Calculated properties

Formula	Symmetry	System	Theory	Remark	Result	lab value
In3Al3As2Sb4	Cm	Te replacing Sb (Te_Sb) (site 4 of 4), with 12.5% tellurium	r²SCAN	-	lattice constant a 19.17 Å; lattice constant b 4.410 Å; lattice constant c 8.836 Å; mean distance from the doped site to its 4 nearest neighbours 2.841 Å; change in volume per atom 1.074 %	-
Sc3In2GaN6	Pm	Cd replacing Sc (Cd_Sc) (site 3 of 3), sublattice concentration 1/12	HSE	doubtful: it includes the strain energy of another functional's geometry	substitution energy 6.93 eV	-
Hf2Se3	P21/m	-	GGA-PBEsol	doubtful: it relaxed to a cell whose proportions differ from the given one's by over 8%	density of states within about 0.4 eV of the Fermi level 0.468 states/eV per atom	-
HfSeHBr	R3m	sheet, 1 layer	BEEF-vdW	-	electron effective mass 1.18 m_e	-
WCrB2	I41md	(100) surface, 4.5 Å thick film	GGA-PBEsol	-	work function 4.65 eV	-
Cd2SiO4	Fddd	(001) surface, 8.9 Å film	HSE	-	computed smallest direct gap 2.822 eV	-
Sc3PdGa5	P31m	neutral Sc vacancy defect (Vac_Sc), supercell size: 27 atoms	r²SCAN	-	mean outward shift of the defect site's first shell of neighbours -0.028 Å; largest shift of a host atom 0.074 Å	-
VNICl3	P-1	-	HISS	-	computed band gap 3.01 eV	-
CdSn2O2Br2	C2/m	sheet, 3-layer slab	r²SCAN+rVV10	-	ionization potential 6.00 eV	-
Ti3CrRu4	P4/mmm	(110) surface, 6.4 Å thick film	GGA-PBEsol	-	surface energy 2.75 J/m2	-
Sc4Ir2Rh	R-3m	-	GGA-PBEsol	-	elastic constant C33 181.7 GPa; elastic constant C44 61.38 GPa; Poisson's ratio (Hill average) 0.334; longitudinal speed of sound in a polycrystal 4.808 km/s; transverse speed of sound in a polycrystal 2.403 km/s; elastic Debye temperature 305.4 K	-
V2O3 (divanadium trioxide)	R-3	(11-20) surface, 7.2 Å thick film	r²SCAN	doubtful	ionization potential 4.22 eV	-
NbIr	-	(101) film, about 9 Å thick	HSE	-	work function 4.65 eV	-
Na2CrF4	P21/c	O substituting for F (3-fold site), 1 in 16	r²SCAN	-	computed widest gap near the Fermi level 1.287 eV; computed gap between filled and empty levels 1.287 eV	-
Cu2ZnGeS2Se2	Fmm2	neutral S vacancy defect (Vac_S), supercell size: 32 atoms	B1WC	-	computed widest gap near the Fermi level 1.085 eV; computed gap between filled and empty levels 1.085 eV	Cu2ZnGeS2Se2 (alloy, I-4): band gap 1.69 eV (film, external quantum efficiency edge)
Hf3Ir2Au3	P-62m	neutral Hf antisite on the Ir site (Hf_Ir), supercell size: 24 atoms	optB86b-vdW	doubtful	density of states within about 0.4 eV of the Fermi level 0.594 states/eV per atom	-
ordered Hf0.5Zr0.5N	C2/m	(010) surface, 7.9 Å thick film	WC	-	density of states within about 0.2 eV of the Fermi level 0.556 states/eV per atom	-
Ir2Rh	I41/amd	(001) surface, 5.7 Å thick film	HSE	-	computed band gap 0.00 eV	-
Ba7LaBi2Se4	Pm	close pair	HISS	-	density of states within about 0.4 eV of the Fermi level 0.568 states/eV per atom	-
Y6MnSn2	P-62m	-	MACE-MPA-0 (machine-learned potential)	-	formation energy -0.39 eV/atom	-
Co3Al4	R-3m	(10-11) surface, 3.4 Å thick film	r²SCAN+rVV10	-	density of states within about 0.2 eV of the Fermi level 0.517 states/eV per atom; spin polarisation near the Fermi level -40.24 %; largest spin moment on one atom 1.205 μB	-
Y3RuO7	C2221	Rh replacing Ru (Rh_Ru), sublattice concentration 1/4	r²SCAN	not the ground state	lattice constant a 7.422 Å; lattice constant b 10.41 Å; lattice constant c 7.352 Å; mean distance from the doped site to its 6 nearest neighbours 1.960 Å; change in volume per atom -0.009 %	-
Cd4ZnHgTe6	P1	-	PET-OMAD-S (machine-learned potential)	-	shear modulus (Hill average) 14.60 GPa; Young's modulus (Hill average) 39.17 GPa; highest zone-centre vibration of the computed cell 170.1 cm⁻¹; energy of mixing from Cd2HgTe3 and Cd2ZnTe3 in the Cc structure 2.008 meV/atom; Poisson's ratio (Hill average) 0.341; longitudinal speed of sound in a polycrystal 3.132 km/s	-
WCr3	-	(110) film, roughly 8 Å in thickness, outermost Cr sites occupied by Mo	HSE	-	computed band gap 0.00 eV	-